Computed values

crystal	symmetry	functional	remark	V/N [A^3/atom]	observed
YBO2Se	Cmc21	DFT-PBEsol	-	19.1	-
CoNi5	P-6m2	MEAM (force field)	-	11.0	-
Mg3La	P63/mmc	PET-OMat-S (machine-learned potential)	-	27.4	Mg3La (Fm-3m): volume = 26.16 Å³/atom (diffraction)
ZnGeO3 ilmenite	-	rMS-RPBEl	-	10.2	-
NiPtBi2	P-3m1	DFT-PBEsol	-	20.8	-
PdZrWSe6	Cm	r2SCAN+D3(BJ)	-	22.1	-
VNi7	Amm2	DFT-PBEsol	-	10.6	-
LiAg4Zn4	I4/mmm	DFT-r2SCAN	-	15.3	-
Zn7S3Se4	Imm2	MACE-MPA-0 (machine-learned potential)	-	22.2	-
Ti4Ir2Co4NiPtAl4	I-42m	DFT-r2SCAN	-	13.4	-
Sc5Ti3As8	Cm	DFT-r2SCAN	-	19.4	-
ScInCrF6	C2	DFT-HSE06	-	18.5	-
ordered HgSe0.5Te0.5	Fdd2	Stillinger-Weber (force field)	-	30.8	-
PbTiO3	C2/m	SevenNet-0 (machine-learned potential)	-	14.3	PbTiO3 (P4mm): volume = 12.63 Å³/atom (diffraction)
ScCrO3	Pnma	rigid-ion Morse (force field)	not the ground state	10.4	-
ordered In0.5Ga2.5Sb1.5As0.5Bi	Pmm2	PET-MAD-S 1.6 (machine-learned potential)	-	29.8	-
A15 Zr3Au	-	DFT-r2SCAN	-	20.9	volume = 20.64 Å³/atom (diffraction)
AgGaTeSe	I212121	LC-ωPBE	-	26.4	-
Sc2S3	P-3m1	HSE06+D3	-	21.8	-
CaZrO3	Cmcm	r2SCAN+D3(BJ)	-	12.5	CaZrO3 (Pm-3m): volume = 12.99 Å³/atom (diffraction)
V8Sn	I4/mmm	PET-OMAD-S (machine-learned potential)	-	13.9	-
RbAuTe	P63/mmc	DFT-r2SCAN	-	33.9	volume = 32.81 Å³/atom (diffraction)
Co6GaAl5	Cmmm	DFT-PBEsol	-	11.3	-
ordered In0.5Ga0.5S0.5Se0.5	Cm	PET-OMat-S+D3(BJ) (machine-learned potential)	-	23.8	-